{"formula": "TiMoN2", "sg": "R-3m", "xc": "PET-OMat-S (machine-learned potential)", "bulk modulus B0 [GPa]": 313}
{"formula": "Cd2ZnSTe2", "sg": "P3m1", "xc": "RPBE", "bulk modulus B0 [GPa]": 36}
{"formula": "L12 TaIr3", "sg": "Pm-3m", "xc": "DFT-PBE", "bulk modulus B0 [GPa]": 334}
{"formula": "GeBi2Sb2Te7", "sg": "P-3m1", "xc": "rVV10", "bulk modulus B0 [GPa]": 36}
{"formula": "PbSnC2", "sg": "P3m1", "xc": "PET-MAD-S 1.6 (machine-learned potential)", "bulk modulus B0 [GPa]": 93}
{"formula": "HfAlTaN3", "sg": "P3m1", "xc": "PET-OMat-S (machine-learned potential)", "bulk modulus B0 [GPa]": 259}
{"formula": "Al4P2AsSb", "sg": "P-42m", "xc": "PET-OMAD-S (machine-learned potential)", "bulk modulus B0 [GPa]": 69}
{"formula": "cubic SrSnO3", "sg": "Pm-3m", "xc": "DFT-PBEsol", "bulk modulus B0 [GPa]": 160}
{"formula": "HfGeO4", "sg": "P4/nbm", "xc": "DFT-PBEsol", "bulk modulus B0 [GPa]": 247, "measured": "HfGeO4 (I41/a): bulk modulus = 242 GPa (high-pressure angle-dispersive powder X-ray diffraction)"}
{"formula": "bcc Mg", "xc": "MACE-MPA-0 (machine-learned potential)", "bulk modulus B0 [GPa]": 39, "measured": "Mg (hcp, P63/mmc): bulk modulus = 36 GPa"}
{"formula": "K5Sr2Bi3", "sg": "I4/mmm", "xc": "DFT-PBEsol", "bulk modulus B0 [GPa]": 15}
{"formula": "Ag", "xc": "EAM (force field)", "bulk modulus B0 [GPa]": 104, "measured": "bulk modulus = 100 GPa (fcc, commercial purity)"}
{"formula": "spinel HgAl2Se4", "xc": "PET-OMAD-S (machine-learned potential)", "bulk modulus B0 [GPa]": 69, "measured": "HgAl2Se4 (defect chalcopyrite, I-4): bulk modulus = 66 GPa"}
{"formula": "Au2ZnO4", "sg": "I41/amd", "xc": "DFT-PBEsol", "bulk modulus B0 [GPa]": 79}
{"formula": "GeO2", "sg": "P41212", "xc": "DFT (LDA)", "bulk modulus B0 [GPa]": 20, "measured": "GeO2 (tetragonal, P42/mnm): bulk modulus = 259 GPa"}
{"formula": "AlIn5P6", "sg": "Cm", "xc": "SevenNet-l3i5 (machine-learned potential)", "bulk modulus B0 [GPa]": 63}
{"formula": "RuTi", "sg": "Pm-3m", "case": "on the lattice of RuAl", "xc": "DFT-PBEsol", "bulk modulus B0 [GPa]": 308}
{"formula": "Si-XII", "xc": "DFT (LDA)", "bulk modulus B0 [GPa]": 90, "measured": "bulk modulus = 108 GPa (Si-XII (r8), pressure derivative fixed at 5, compression)"}
{"formula": "NaMnF3", "sg": "Pm-3m", "xc": "DFT-PBE", "remark": "not the ground state", "bulk modulus B0 [GPa]": 64}
{"formula": "Sr2TiPbO6", "sg": "P4/mmm", "xc": "SevenNet-l3i5 (machine-learned potential)", "bulk modulus B0 [GPa]": 134}
{"formula": "ZrSiN2O", "sg": "Cc", "xc": "MACE-MPA-0 (machine-learned potential)", "bulk modulus B0 [GPa]": 121}
{"formula": "HfTa3C4", "sg": "Pm-3m", "xc": "PET-OMAD-S (machine-learned potential)", "bulk modulus B0 [GPa]": 290}
{"formula": "NaF", "sg": "P63/mmc", "xc": "DFT-PBEsol", "bulk modulus B0 [GPa]": 39, "measured": "NaF (rocksalt, Fm-3m): bulk modulus = 46.5 GPa (293 K)"}
{"formula": "MnCo3PbGa3", "sg": "R3", "xc": "MACE-MPA-0 (machine-learned potential)", "remark": "doubtful: it relaxed to a cell whose proportions differ from the given one's by over 8%", "bulk modulus B0 [GPa]": 106}
{"formula": "Ga7AlSb2As6", "sg": "R3", "xc": "GFN1-xTB (tight binding)", "bulk modulus B0 [GPa]": 56}
{"formula": "B2 LaMg", "sg": "Pm-3m", "xc": "PET-OMat-S (machine-learned potential)", "bulk modulus B0 [GPa]": 32}
{"formula": "3R-NbS2", "sg": "R3m", "xc": "DFT (LDA)", "bulk modulus B0 [GPa]": 62, "measured": "bulk modulus = 57 GPa (3-layer polytype, powder X-ray diffraction in a diamond anvil cell to 14 GPa)"}
{"formula": "CuAu-ordered Ga0.5Al0.5N", "sg": "P-4m2", "xc": "PET-MAD-S 1.6 (machine-learned potential)", "bulk modulus B0 [GPa]": 198}
{"formula": "ScYAl2O6", "sg": "P-3m1", "xc": "MACE-MPA-0 (machine-learned potential)", "bulk modulus B0 [GPa]": 174}
{"formula": "PdBr2", "sg": "R-3m", "xc": "DFT (LDA)", "remark": "doubtful: the cell is unstable against strain in DFT", "bulk modulus B0 [GPa]": 50}
{"formula": "CaMg2Al2", "sg": "Cm", "xc": "PET-OMat-S (machine-learned potential)", "bulk modulus B0 [GPa]": 38}
{"formula": "ordered Ge0.5Si0.5O2", "sg": "F-43m", "xc": "DFT-r2SCAN", "bulk modulus B0 [GPa]": 144}